First-principles data

Calculations on Ti2Fe2RhPtAl2 in P-4m2 with v2-sregTM (remark: doubtful) yield a DOS within ~0.2 eV of EF of 0.367 states/eV per atom, a spin polarisation in the vicinity of the Fermi level of 99.19 % and a largest atomic spin magnetic moment of 0.902 μ_B.
Calculations on CuW3 in Immm (on the lattice of TiW3) with DFT (LDA) yield a DOS within ~0.2 eV of EF of 0.789 states/eV per atom and an average vF of 3.708 10⁵ m/s.
With DFT-r2SCAN, we obtain for PbHgSeTe in P4mm (remark: doubtful) a DOS within ~0.2 eV of EF of 0.415 states/eV per atom.
With DFT-r2SCAN, we obtain for Ti6Al2C in Fm-3m a DOS within ~0.2 eV of EF of 1.000 states/eV per atom, a spin polarisation in the vicinity of the Fermi level of -55.23 % and a largest atomic spin magnetic moment of 0.270 μ_B.
With DFT-PBEsol, we obtain for Ba2HfBiO6 in P-1 (-1.6% isotropic strain within the (010) plane) a DOS within ~0.2 eV of EF of 0.247 states/eV per atom, a strain energy Es of 5.581 meV atom⁻¹ and an average in-plane stress (tensile positive) of -3.581 GPa.
Calculations on Ta3Co5 in Cmmm (under uniaxial strain of -2.4% in the [010] direction) with DFT-PBEsol yield a DOS within ~0.2 eV of EF of 0.922 states/eV per atom, a strain energy Es of 5.060 meV atom⁻¹ and a uniaxial normal stress (compression negative) of -5.211 GPa.
With optB88-vdW, we obtain for dizirconium silicide in I4/mcm (+1.5% axial strain along [001] at fixed cross-section) a DOS within ~0.2 eV of EF of 0.586 states/eV per atom.
Calculations on MoNi2Zn in P4/mmm with AM05 yield a DOS within ~0.2 eV of EF of 0.689 states/eV per atom and an average vF of 3.704 10⁵ m/s.
Calculations on Al4NPSb2 in R3m (in the unit cell of Ga4NPSb2) with DFT-PBEsol yield a DOS within ~0.2 eV of EF of 0.167 states/eV per atom.
Calculations on Y4PSb3 in Cmmm with DFT-HSE06 yield a DOS within ~0.2 eV of EF of 0.086 states/eV per atom.
Calculations on L10 CoPt in P4/mmm (-0.75% isotropic strain within the (001) plane) with HSE03 (remark: doubtful: the run may have ended in a false, metastable or unconverged electronic or spin state) yield a DOS within ~0.2 eV of EF of 0.406 states/eV per atom, a spin polarisation in the vicinity of the Fermi level of -40.60 % and a largest atomic spin magnetic moment of 2.449 μ_B. In the lab, CoPt (P4/mmm) shows an ordered moment of 1.7 μB (for Co, on a powder).
Calculations on Co3Sn4 in R-3m (in the unit cell of Rh3Sn4) with DFT-HSE06 yield a DOS within ~0.2 eV of EF of 0.421 states/eV per atom, a spin polarisation in the vicinity of the Fermi level of -7.79 % and a largest atomic spin magnetic moment of 1.834 μ_B.